Computed values

According to HSE06@PBE, an ultrathin sheet of O<sub>3</sub>I has a calculated band gap of 3.41 eV. At the PBEsol level, GeZr<sub>2</sub>TiO<sub>8</sub> (C222) shows a calculated band gap of 2.90 eV. According to PBE, TaLaO<sub>4</sub> (P-4m2) (lattice fixed to that of LuTaO<sub>4</sub>) has a calculated minimum direct energy gap of 1.677 eV. Experiment gives TeO3 (VF3-type rhombohedral (phase I, beta-TeO3), R-3c) at ambient pressure a band gap of 3.25 eV (powder). At the GW (G0W0 from PBE) level, TeO3 (R-3c) (at 5 GPa) shows a calculated band gap of 2.75 eV. According to PBEsol, V<sub>3</sub>WSe<sub>6</sub>Te<sub>2</sub> (P3m1) has a magnetic moment of 0.18 Bohr magnetons per atom. At the PBEsol level, CdMgF<sub>4</sub> (Cmmm) shows a volume per atom of 13.1 Å³ per atom. At the MS2 level, α-Ga<sub>2</sub>O<sub>3</sub> shows a hole effective mass (harmonic mean over directions) of 1.356 mₑ. According to r²SCAN, NbGeSiO<sub>6</sub> (P2) has a volume per atom of 17.1 Å³ per atom.